Simulation summary

RPBE run on ZnMoN2 (zinc molybdenum nitride) in P63mc, compare: mixture finished: V0 (RPBE) = 10.91 A^3/atom, energy of formation E_f at the RPBE level = -0.126 eV/atom
RPBE run on Zr5N2 (zirconium nitride) in C2/c, compare: elements finished: V0 (RPBE) = 17.67 A^3/atom, energy of formation E_f at the RPBE level = -0.947 eV/atom
RPBE run on Ta4AlC3 MAX phase, compare: mixture finished: V0 (RPBE) = 13.10 A^3/atom, energy of formation E_f at the RPBE level = -0.555 eV/atom [expt.: volume = 12.64 Å³/atom (293 K, diffraction)]
RPBE run on Li8Ag5 γ-brass, compare: mixture finished: V0 (RPBE) = 17.80 A^3/atom, energy of formation E_f at the RPBE level = -0.202 eV/atom